Computed values

DFT-PBEsol gives MoNi3 (space group Pmmm) a cell volume per atom of 11.5 A^3/atom. When MoNi3 (Pmmn) is measured, the volume is 11.90 Å³/atom (diffraction).

MACE-MPA-0 (machine-learned potential) gives ordered Mg0.2Hg0.8S0.2Te0.8 (space group Imm2) (-3% uniaxial strain along [001], other dimensions held) a total energy per atom referenced to zero strain of 4.622 meV/atom and a σ (uniaxial, tension positive) of -1.414 GPa.

DFT-PBEsol predicts that NaAlSe2 (space group C2) (+2.4% uniaxial strain along [010]) has a static relative permittivity of 4.8.

rev-vdW-DF2 predicts that LiNbO3-type ZnGeO3 (space group R3c) has a formation energy from the elements of -1.68 eV atom⁻¹.

MACE-MPA-0+D3(BJ) (machine-learned potential) predicts that Bi3S3O2 (space group I4/mmm) has a formation energy from the elements of -0.93 eV atom⁻¹.

DFT (LDA) gives Pd4Ti (space group I4/m) (remark: doubtful: it includes the strain energy of another functional's geometry) a formation energy from the elements of -0.48 eV atom⁻¹.

vdW-DF3-opt2 gives PbIn2I6 (space group R3) a cell volume per atom of 40.8 A^3/atom.

DFT-PBEsol predicts that PtAgCaGe2 (space group I-4m2) has a formation energy from the elements of -0.53 eV atom⁻¹.

DFT-PBEsol gives FePdAl2 (space group P4/mmm) a cell volume per atom of 12.6 A^3/atom.

DFT-r2SCAN gives ordered Cs0.5Rb1.5KAs (space group P3m1) (at 2 GPa) a volume change of -11.15 %.

HSE06+D3 predicts that LaHI2 (space group R3m) has a theoretical band gap of 4.09 eV.

PBEsol+DMFT predicts that Zr2TiPt3GeSi2 (space group Imm2) (+2.25% shear strain between [010] and [001]) has a theoretical band gap of 1.07 eV.

PET-OMat-S+D3(BJ) (machine-learned potential) gives SnRbSb (space group R3m) a bulk modulus B_0 of 23 GPa.

DFT-PBEsol predicts that GaNbO4 (space group P2/c) (remark: without LO-TO splitting) has an ω_max(Γ) of 806 cm⁻¹.

DFT-PBEsol predicts that ordered Cs0.5Na0.5Cl (space group P4/nmm) has a wavenumber of the lowest-lying optical phonon at the Brillouin zone centre (negative if imaginary) of 27.28 cm⁻¹, a mean electronic dielectric constant ε_∞ of 2.497, an isotropically averaged refractive index n(λ → ∞) of 1.580 and an optical birefringence (extraordinary minus ordinary) of 0.004.

r2SCAN+SOC gives Al2Ga2N3As (space group Pmm2) (remark: doubtful: it includes the strain energy of another functional's geometry) a formation energy from the elements of -0.72 eV atom⁻¹.

DFT-HSE06 gives AuZn5 (space group P-62m) (at 10 GPa) a DOS within ~0.2 eV of E_F of 0.130 states/eV per atom.

HISS+SOC predicts that Ba2SrSc (space group F-43m) has a DOS within ~0.2 eV of E_F of 1.282 states/eV per atom and an average Fermi velocity of 2.187 10⁵ m/s.

DFT (LDA) gives InY3N (space group Pm-3m) a cell volume per atom of 20.9 A^3/atom.

rigid-ion Morse (force field) gives Ruddlesden–Popper Ti2Sr3O7 a cell volume per atom of 13.1 A^3/atom. Experiment gives it a volume of 12.92 Å³/atom (diffraction).

DFT-HSE06 predicts that Co2Mn2YLaP4 (space group C222) has a theoretical band gap of 0.00 eV.

DFT-PBEsol gives AgGe2P3 (space group Cm) a cell volume per atom of 20.7 A^3/atom.

rVV10 gives magnesium metastannate (space group P2_1/m) (+3% biaxial strain in the (001) plane) a wavenumber of the lowest-lying optical phonon at the Brillouin zone centre (negative if imaginary) of 87.74 cm⁻¹.

r2SCAN+rVV10 predicts that CdI2-type hafnium diselenide (+1% uniaxial strain along [0001]) has a cell volume per atom of 25.5 A^3/atom.